Within r2SCAN+rVV10, BiSn3Cs3 (space group R3c, #161) is found to have a volume per atom of 47.4 Å^3/atom.
RbMn(OH)4 (space group P-1) was studied in r2SCAN+U+rVV10, where its volume per atom equals 11.2 Å^3/atom.
Within DFT (r2SCAN), Re2Ti2SrBa3O12 (space group I-42d, #122) is found to have a volume per atom of 12.8 Å^3/atom.
Within vdW-DF-cx, NbCuAg2Se4 (space group I222, #23) is found to have a volume per atom of 22.6 Å^3/atom.
Ga2Ni2Li4Ge (space group P3m1, #156) was studied in DFT (r2SCAN), where its volume per atom equals 12.6 Å^3/atom.
Within hybrid DFT (HSE06), Cu3TlS2 (space group R-3m, #166) is found to have a volume per atom of 25.0 Å^3/atom.
SiPN3 (space group Pna21, #33) was studied in r2SCAN+rVV10, where its volume per atom equals 11.2 Å^3/atom.
WCaLiF8 (space group I-4, #82) was studied in r2SCAN+U, where its volume per atom equals 12.1 Å^3/atom.
MoUCa2O6 (space group P21/c, #14) was studied in r2SCAN+U, where its volume per atom equals 13.4 Å^3/atom.
U2O3Cl4 (space group C2/m, #12) was studied in r2SCAN+rVV10, where its volume per atom equals 26.1 Å^3/atom.
In experiments on PdK3H5 (P4/mbm), the volume is 17.83 Å³/atom (diffraction). PdK3H5 (space group P4/mbm, #127) was studied in DFT (r2SCAN), where its volume per atom equals 17.3 Å^3/atom.
Within rev-vdW-DF2, MgOHCl (space group R3m, #160) is found to have a volume per atom of 12.8 Å^3/atom.
W5Ge3 (space group I4/mcm, #140) was studied in DFT (r2SCAN), where its volume per atom equals 15.1 Å^3/atom.
Mn3Cr4As3 (space group I4/mmm, #139) was studied in DFT (PBE), where its volume per atom equals 13.6 Å^3/atom.
Within DFT (r2SCAN), Tl2Pd4Na3 (space group Immm, #71) is found to have a volume per atom of 23.0 Å^3/atom.
Within DFT (r2SCAN), La2CI2 (space group R-3m, #166) is found to have a volume per atom of 32.8 Å^3/atom.
Cd2As2Te5 (space group C2, #5) was studied in DFT (r2SCAN), where its volume per atom equals 38.3 Å^3/atom.
TaFeMnO6 (space group P-421m, #113) was studied in DFT (r2SCAN), where its volume per atom equals 10.4 Å^3/atom.
Within DFT (r2SCAN), Fe2NaO4 (space group P21/m, #11) is found to have a volume per atom of 11.8 Å^3/atom.
Within r2SCAN+U, Co3NiCdO8 (space group R-3m, #166) is found to have a volume per atom of 11.8 Å^3/atom.
VNbO4 (space group P212121, #19) was studied in DFT (r2SCAN), where its volume per atom equals 11.4 Å^3/atom.
In experiments on RbAuI3 (C2/m), the volume is 40.85 Å³/atom (295 K, diffraction). RbAuI3 (space group C2/m) was studied in DFT (r2SCAN), where its volume per atom equals 42.2 Å^3/atom.
GaSeI (space group P3m1) was studied in r2SCAN+rVV10, where its volume per atom equals 30.0 Å^3/atom.
Co3Sr3O8 (space group P-3m1, #164) was studied in r2SCAN+U, where its volume per atom equals 13.5 Å^3/atom.